Computed values

| Formula | Space group | Case | Method | Remark | Result | measured |
|---|---|---|---|---|---|---|
| spinel MgSc$_{2}$Se$_{4}$ | #227 | - | r2SCAN+rVV10 | - | calculated density 4.14 g/cm³; energy above the lowest-energy combination of other phases 1 meV/atom; cohesive energy 4.84 eV per atom | - |
| Pb$_{2}$BiF$_{7}$ | #44 | - | r2SCAN meta-GGA | - | average volume per atom 15 Å3/atom | - |
| NaLiScO2F | P3m1 | - | r2SCAN meta-GGA | - | average volume per atom 11 Å3/atom | - |
| NdPO$_{4}$ | #141 | - | r2SCAN meta-GGA | - | average volume per atom 13 Å3/atom | NdPO4 (P21/c): volume 12.14 Å³/atom (diffraction) |
| Cs$_{2}$Mg$_{2}$(SO$_{4}$)$_{3}$ | #173 | - | HSE06 hybrid DFT | - | calculated minimum direct band gap 7.18 eV | - |
| BaNiTeO$_{6}$ | #149 | - | r2SCAN+U | - | calculated density 5.40 g/cm³; energy above the lowest-energy combination of other phases 5 meV/atom | - |
| LaTbNi$_{2}$Si$_{4}$ | #38 | - | r2SCAN meta-GGA | - | calculated density 6.37 g/cm³; energy above the lowest-energy combination of other phases 60 meV/atom; electronic DOS g(E$_{F}$) 0.48 per eV per atom | - |
| niobium-doped MoS$_{2}$ containing 20 mol% WS$_{2}$, with a dopant concentration of 10^20.26 cm⁻³, grown at 1100 °C and anion share 0.9 | - | - | VASP (PBEsol) | an upper limit | log₁₀(compensating charge density/cm⁻³) 12 | - |
| H$_{2}$O/LiCl(001) (ε = −1%) | - | - | PBE-D3 | - | d(adsorbate–site) 2.02 angstrom; shift of the vacuum level -0.19 eV | - |
| Na$_{4}$SiO$_{4}$ | #63 | - | HSE06 hybrid DFT | - | calculated minimum direct band gap 4.84 eV | - |
| Li$_{3}$PO$_{4}$ | #186 | - | r2SCAN+rVV10 | - | calculated density 2.54 g/cm³; energy above the lowest-energy combination of other phases 16 meV/atom; cohesive energy 5.08 eV per atom | Li3PO4 (lithiophosphate, Pmn21): density 2.479 g/cm³ (calculated from lattice constants, X-ray cell) |
| Li$_{5}$SiN$_{3}$ | #20 | carbon-for-nitrogen substitution | r2SCAN, against HSE06's band edges | - | E$_{C}$ − E$_{D}$ 3.63 eV; height of the impurity acceptor level above the valence-band edge 1.78 eV; depth of the defect's deepest level from the nearer band edge 1.78 eV | - |
| Ag$_{2}$BeCl$_{4}$ | #227 | - | r2SCAN+rVV10 | - | ΔH$_{f}$ -1.1 eV per atom | - |
| Ga-doped Si (10^19.1 cm⁻³) grown at 1200 °C | - | - | Our DFT code (r2SCAN) | in holes, at the solubility limit | base-10 logarithm of the doping limit per cm³ 20.51 | - |
| VRe2Si2 | P4/mmm | - | r2SCAN meta-GGA | the magnetic order is undecided | maximum magnetic moment on an individual atom 0.07 Bohr magnetons; magnetisation μ$_{0M}$ 0.01 T; abs(P(E$_{F}$)) 17 %; magnetic energy difference ΔE = E$_{other}$ − E$_{FM}$ (lowest-energy other order) 0.0 meV per magnetic atom | - |
| Rb2TiCl4F2 | C2/m | - | r2SCAN+rVV10, averaged at 300 K | - | avg. m$_{h}$* 1.76 m_0 | - |